Computed values

We ran PET-OMat-S (machine-learned potential) on intermetallic Al3Cu (I4/mmm, no. 139) and found that its formation energy is 0.0 eV per atom.

When InGaAs2 (P-4m2) (on the lattice of InGaP2) is calculated with DFT (LDA), the electron effective mass is 0.04 electron masses.

We ran DFT-PBEsol on MoNiSi (F-43m) (on the lattice of NbNiSi) and found that its mean distance to the nearest neighbour is 2.431 Å and its mean distance from the Mo site to its 4 nearest neighbours is 2.431 Å.

When orthorhombic SiS2 (Ibam, no. 72) is calculated with PBE+D3, the formation energy is -0.7 eV per atom. Experiment gives it a formation enthalpy of -250.6 kJ/mol (298 K).

When scandium gallium aluminum oxide (ScGa2AlO6) (R3, no. 146) is calculated with revPBE, the hole mass (harmonic mean over directions) is 2.140 m_e.

When Sn2GeSi (P-4m2) is calculated with DFT-PBEsol, the formation energy is 0.1 eV per atom.

When tungsten rhenium oxide (WReO6) (P4/mmm, no. 123) (-3% biaxial strain in the (110) plane) is calculated with PET-MAD-S 1.6 (machine-learned potential), the energy relative to the unstrained cell is 34.91 meV/atom and the mean in-plane stress, positive in tension is -14.77 GPa.

We ran DFT-PBEsol on CoNiGeSi (Pmm2, no. 25) (-0.75% uniaxial strain along [100]) and found that its volume is 12 Å³ per atom.

When H2NbBiO6 (R-3) is calculated with MACE-MPA-0 (machine-learned potential) (remark: without LO-TO splitting), the highest zone-center phonon is 1170 cm⁻¹.

We ran PW91 on a 2D slab of WSSe (+0.8% biaxial strain in its plane) and found that its electron effective mass is 0.33 electron masses.

We ran DFT-PBEsol on MgCuPCl (Pmm2, no. 25) and found that its formation energy is -0.5 eV per atom.

When intermetallic Ag2Cd (Immm, no. 71) (+1.2% biaxial strain in the (001) plane) is calculated with PET-OMat-S (machine-learned potential), the energy relative to the unstrained cell is 1.759 meV/atom and the mean in-plane stress, positive in tension is 1.239 GPa.

When GaAlP2 (P-4m2) (+1% biaxial strain in the (001) plane) is calculated with GFN1-xTB (tight binding), the volume is 22 Å³ per atom.

When Ni2RuCuAl2 (P-4m2) (at 20 GPa) is calculated with DFT-PBE, the volume is 14 Å³ per atom.

We ran HSE06@PBE on ordered Ga0.5Al0.5P0.5As0.5 (R3m, no. 160) and found that its calculated smallest direct gap is 2.011 eV.

When hafnium niobium vanadium carbide (Hf2Nb2VC5) (R3m, no. 160) is calculated with PET-MAD-S 1.6 (machine-learned potential), the formation energy is -0.8 eV per atom.

When ordered AlP0.5As0.5 (P-4m2, no. 115) is calculated with DFT-r2SCAN (remark: doubtful), the electron effective mass is 0.33 electron masses.

When In2AlN2As (Pm, no. 6) is calculated with DFT-PBEsol, the shortest distance from N to its first shell of neighbours is 1.900 Å and the longest distance from N to its first shell of neighbours is 2.419 Å.

We ran MACE-MPA-0+D3(BJ) (machine-learned potential) on calcium zirconium lead oxide (Ca2ZrPbO6) (P4/mmm, no. 123) and found that its formation energy is -2.5 eV per atom.

When WHfCAl (R3m) (on the lattice of WTiCAl) is calculated with DFT-PBE, the mean distance to the nearest neighbour is 2.280 Å and the mean distance from the Hf site to its 3 nearest neighbours is 2.187 Å.

We ran DFT-PBE on yttrium tantalum oxide (YTaO4) (C2/m, no. 12) (-3% uniaxial strain along [100], other dimensions held) and found that its mean distance to the nearest neighbour is 1.970 Å, its shortest distance from Ta to its first shell of neighbours is 1.843 Å and its longest distance from Ta to its first shell of neighbours is 2.245 Å.

We ran DFT-PBE on platinum palladium nickel silicide (PtPd2NiSi4) (Pm, no. 6) and found that its formation energy is -0.6 eV per atom.

When CdGa2S4 (Fd-3m) (+2.4% uniaxial strain along [001]) is calculated with HSE06@PBE, the calculated band gap is 2.3 eV. In experiments on unstrained CdGa2S4 (I-4), the band gap is 3.44 eV.

We ran MACE-MPA-0 (machine-learned potential) on InGaSb2 (P3m1) and found that its elastic constant C44 is 19.75 GPa.